Task: estimate the MACE-MPA-0 (machine-learned potential) result for Ti3BaO6 (space group P4/mmm).
Answer: C11 257.5 GPa, C12 167.2 GPa, C13 103.6 GPa, C33 283.2 GPa and C44 -10.42 GPa

Q: What does GGA-PBE give for MnSiP (space group Cmce)?
A: The formation energy from the elements is -0.31 eV atom⁻¹.

Task: estimate the GGA-PBEsol result for VBaSe3 (space group P63/mmc) (NM calculation).
Answer: D(E) averaged from about 0.2 eV below to about 0.2 eV above EF 0.904 states/eV per atom

Task: estimate the MACE-MPA-0 (machine-learned potential) result for Sn5SeTe4 (space group I4/mmm).
Answer: lowest Γ-point phonon frequency excluding acoustic modes (imaginary reported as negative) -67.37 cm^-1

Q: What does GGA-PBE give for SnSiP2 (space group P3m1)?
A: The electron band mass is 0.38 m0.

Task: estimate the GGA-PBE result for Zn2SeTe (space group R-3m).
Answer: D(E) averaged from about 0.2 eV below to about 0.2 eV above EF 0.336 states/eV per atom and mean magnitude of the group velocity on the Fermi surface 5.746 10⁵ m/s

Task: estimate the PBE+U result for VTaO5 (space group Pm).
Answer: hole effective mass (harmonic mean over directions) 2.100 m0

Q: What does GGA-PBEsol give for rock-salt titanium nitride?
A: The D(E) averaged from about 0.2 eV below to about 0.2 eV above EF is 0.390 states/eV per atom and the mean magnitude of the group velocity on the Fermi surface is 7.528 10⁵ m/s.

Q: What does LDA give for 1T-hafnium diselenide ((0001) in-plane biaxial strain of +3%)?
A: The calculated direct gap Eg,dir is 0.953 eV.
Measurements on unstrained HfSe2 (1T, P-3m1) find a smallest direct gap of 2.02 eV (reflectivity).

Q: What does GGA-PBEsol give for TiZrBa2O6 (space group Fm-3m) (+1.6% (110) biaxial strain, out-of-plane dimension fixed)?
A: The ε∞ (isotropic average) is 5.709 and the long-wavelength index of refraction (isotropic average) is 2.389.

Task: estimate the GGA-PBE result for Hf3TiO8 (space group P-4m2).
Answer: average volume per atom 11.0 Å3/atom

Q: What does GGA-PBE give for nickel (Ni) (space group Fm-3m) (AFM, alternating (001) planes)?
A: The D_calc is 9.006 g/cm^3 and the mean nearest-neighbour distance is 2.482 Å.
In experiments on Ni (Fm-3m), the density is 8.9 g/cm³ (fibre).

Task: estimate the rev-vdW-DF2 result for Pb2Sr2O3S (space group Fmm2) (+1.6% (001) biaxial strain, out-of-plane dimension fixed).
Answer: mean nearest-neighbour distance 2.474 Å, shortest S–neighbor distance in the first coordination shell 2.849 Å and distance from sulfur to the furthest atom in its first coordination sphere 2.901 Å

Task: estimate the GGA-PBEsol result for Nb2CP MAX phase.
Answer: average volume per atom 13.3 Å3/atom

Task: estimate the PBEsol+D3 result for CdPb2I6 (space group P3m1).
Answer: hole effective mass (harmonic mean over directions) 0.523 m0

Q: What does GGA-PBE give for Sn3GeSi2N8 (space group Pm) (remark: doubtful)?
A: The hole effective mass (harmonic mean over directions) is 1.949 m0.

Task: estimate the GGA-PBE result for SnHfSr2O6 (space group Fm-3m).
Answer: electron band mass 0.34 m0

Q: What does GGA-PBEsol give for Ba3RhVO7 (space group I4mm)?
A: The D_calc is 6.729 g/cm^3, the mean nearest-neighbour distance is 2.131 Å, the a-axis length is 4.004 Å, the c-axis lattice parameter is 20.87 Å and the average V-site bond length (6 nearest neighbors) is 1.947 Å.

Q: What does LDA give for AgYNF (space group P3m1)?
A: The D(E) averaged from about 0.2 eV below to about 0.2 eV above EF is 0.306 states/eV per atom and the mean magnitude of the group velocity on the Fermi surface is 2.504 10⁵ m/s.

Task: estimate the PET-MAD-S 1.6 (machine-learned potential) result for InAl3N4 (space group P3m1).
Answer: average volume per atom 11.6 Å3/atom

Q: What does GGA-PBEsol give for zirconium disulfide (ZrS2) (space group Pca21)?
A: The D_calc is 4.421 g/cm^3, the mean nearest-neighbour distance is 2.515 Å, the a-axis length is 6.378 Å, the unit-cell edge length b is 6.014 Å, the c-axis lattice parameter is 6.085 Å and the shortest Zr nearest-neighbor distance is 2.470 Å.
In experiments on ZrS2 (hexagonal, P-3m1), the density is 3.82 g/cm³ (298 K).

Q: What does GGA-PBEsol give for GaAlB2As4 (space group P-42m) (same cell size and shape as AlGaB2P4)?
A: The calculated band gap is 0.37 eV.

Q: What does LDA give for hafnium carbide (HfC) (space group P63/mmc) (same cell size and shape as HfN) (remark: doubtful)?
A: The mean magnitude of the group velocity on the Fermi surface is 4.649 10⁵ m/s.

Q: What does mBJ give for Sn2GeSe6 (space group C2/m) ((001) in-plane biaxial strain of -2.4%)?
A: The calculated direct gap Eg,dir is 0.743 eV.